| compound | symmetry | case | method | result | observed |
|---|---|---|---|---|---|
| Zr2TiC3 | P-3m1 | - | PBEsol+SOC | density of states within about 0.2 eV of the Fermi level 0.152 states/eV per atom | - |
| NbW | Pm-3m | - | revPBE | density of states within about 0.2 eV of the Fermi level 0.651 states/eV per atom; mean Fermi velocity 7.480 10⁵ m/s | - |
| fcc elemental lithium | - | (110)-plane biaxial strain: +3.6% | DFT-r2SCAN | density of states within about 0.2 eV of the Fermi level 0.450 states/eV per atom; mean Fermi velocity 8.941 10⁵ m/s; Drude plasma energy (mean over directions) 6.768 eV; resistivity times mean free path, ρλ (mean over directions) 10.08 10⁻¹⁶ Ω m²; mean in-plane stress, positive in tension 0.812 GPa | unstrained Li (Im-3m): plasma energy 6.4 eV (Drude fit to optical data) |
| B2 AuZn | Pm-3m | +0.5% uniaxial strain along [111] | PBE+D3 | density of states within about 0.2 eV of the Fermi level 0.238 states/eV per atom; mean Fermi velocity 15.22 10⁵ m/s; Drude plasma energy (mean over directions) 9.409 eV; Drude plasma energy (in the basal plane) 9.381 eV; Drude plasma energy (along c) 9.465 eV; resistivity times mean free path, ρλ (mean over directions) 8.241 10⁻¹⁶ Ω m² | - |
| Ta2HfC3 | I4/mmm | - | DFT-PBE | density of states within about 0.2 eV of the Fermi level 0.292 states/eV per atom | - |
| Ti2Cd | #139 | biaxially strained by +1.6% in the (001) plane, cell otherwise fixed | DFT-r2SCAN | density of states within about 0.2 eV of the Fermi level 0.551 states/eV per atom; mean Fermi velocity 2.812 10⁵ m/s; Drude plasma energy (mean over directions) 2.964 eV; Drude plasma energy (along c) 2.772 eV; resistivity times mean free path, ρλ (mean over directions) 21.54 10⁻¹⁶ Ω m²; resistivity times mean free path, ρλ (in the basal plane) 18.11 10⁻¹⁶ Ω m² | - |
| rock salt tantalum(IV) carbide | - | - | DFT (LDA) | density of states within about 0.2 eV of the Fermi level 0.311 states/eV per atom; mean Fermi velocity 9.600 10⁵ m/s; Drude plasma energy (mean over directions) 8.306 eV; resistivity times mean free path, ρλ (mean over directions) 6.923 10⁻¹⁶ Ω m² | plasma energy 7.9 eV (fit to optical phase data) |
| rock salt scandium monoarsenide | - | (001)-plane biaxial strain: -2.4% | DFT-PBE | density of states within about 0.2 eV of the Fermi level 0.135 states/eV per atom; Drude plasma energy (mean over directions) 3.299 eV; Drude plasma energy (in the basal plane) 3.354 eV; Drude plasma energy (along c) 3.186 eV; resistivity times mean free path, ρλ (mean over directions) 34.76 10⁻¹⁶ Ω m²; resistivity times mean free path, ρλ (in the basal plane) 33.68 10⁻¹⁶ Ω m² | - |
| B1 zirconium(IV) carbide | - | sheared by +2.25% between the [110] and [001] axes | DFT (LDA) | density of states within about 0.2 eV of the Fermi level 0.152 states/eV per atom; mean Fermi velocity 5.423 10⁵ m/s; energy relative to the unstrained cell 3.193 meV/atom; shear stress 3.607 GPa | - |
| CsCl-type cobalt monoaluminide | - | - | DFT-r2SCAN | density of states within about 0.2 eV of the Fermi level 0.344 states/eV per atom; Drude plasma energy (mean over directions) 3.814 eV; resistivity times mean free path, ρλ (mean over directions) 19.51 10⁻¹⁶ Ω m² | - |
| SbBN2 | #115 | cell parameters taken from AlBN2 | optB88-vdW | density of states within about 0.2 eV of the Fermi level 0.385 states/eV per atom; mean Fermi velocity 3.802 10⁵ m/s | - |
| NbPt2 | #71 | - | optB88-vdW | density of states within about 0.2 eV of the Fermi level 0.538 states/eV per atom; mean Fermi velocity 6.339 10⁵ m/s | - |
| alpha-elemental tin | - | 4 GPa | DFT (LDA) | density of states within about 0.2 eV of the Fermi level 0.026 states/eV per atom | - |
| Ti3CdC | #221 | - | DFT-PBEsol | density of states within about 0.2 eV of the Fermi level 0.692 states/eV per atom; shear modulus (Hill average) 109.2 GPa; Young's modulus (Hill average) 266.4 GPa; elastic constant C11 338.1 GPa; elastic constant C12 68.65 GPa; elastic constant C44 94.82 GPa | - |
| BaZn2Si2 | #139 | cell parameters taken from BaMg2Si2 | optB88-vdW | density of states within about 0.2 eV of the Fermi level 0.223 states/eV per atom | - |
| AlB2-type scandium diboride | - | biaxially strained by +1.6% in the (10-10) plane, cell otherwise fixed | DFT-PBE | density of states within about 0.2 eV of the Fermi level 0.320 states/eV per atom; mean Fermi velocity 5.861 10⁵ m/s; energy relative to the unstrained cell 7.818 meV/atom; mean in-plane stress, positive in tension 7.437 GPa | - |
| LiCd2P2 | #139 | - | rev-vdW-DF2 | density of states within about 0.2 eV of the Fermi level 0.388 states/eV per atom | - |
| Sc3SnC | #221 | - | DFT (LDA) | density of states within about 0.2 eV of the Fermi level 0.475 states/eV per atom | - |
| NiAs-type PtSn | - | 4 GPa | DFT-PBEsol | density of states within about 0.2 eV of the Fermi level 0.352 states/eV per atom; mean Fermi velocity 9.915 10⁵ m/s; shear modulus (Hill average) 48.86 GPa; Young's modulus (Hill average) 133.6 GPa; elastic constant C11 205.7 GPa; elastic constant C12 160.7 GPa | - |
| Hf2Au | #139 | - | DFT-PBEsol | density of states within about 0.2 eV of the Fermi level 0.368 states/eV per atom; mean Fermi velocity 4.957 10⁵ m/s; shear modulus (Hill average) 61.64 GPa; Young's modulus (Hill average) 162.3 GPa; elastic constant C11 228.1 GPa; elastic constant C12 92.20 GPa | - |
| AlB2-type hafnium diboride | #191 | sheared by +3% between the [1-100] and [11-20] axes | PBEsol+SOC | density of states within about 0.2 eV of the Fermi level 0.098 states/eV per atom | - |
| NbRuRhAl | P4mm | - | r²SCAN+rVV10 | density of states within about 0.2 eV of the Fermi level 0.596 states/eV per atom; mean Fermi velocity 4.317 10⁵ m/s | - |
| Pd | Fm-3m | at 4 GPa | WC | density of states within about 0.2 eV of the Fermi level 2.090 states/eV per atom; mean Fermi velocity 3.034 10⁵ m/s; Drude plasma energy (mean over directions) 7.604 eV; resistivity times mean free path, ρλ (mean over directions) 4.015 10⁻¹⁶ Ω m² | Pd (Fm-3m) at ambient pressure: plasma energy 5.67 eV (from infrared Drude fit, optical) |
| HfTiB2 | #123 | - | DFT-PBE | density of states within about 0.2 eV of the Fermi level 0.570 states/eV per atom; mean Fermi velocity 6.163 10⁵ m/s | - |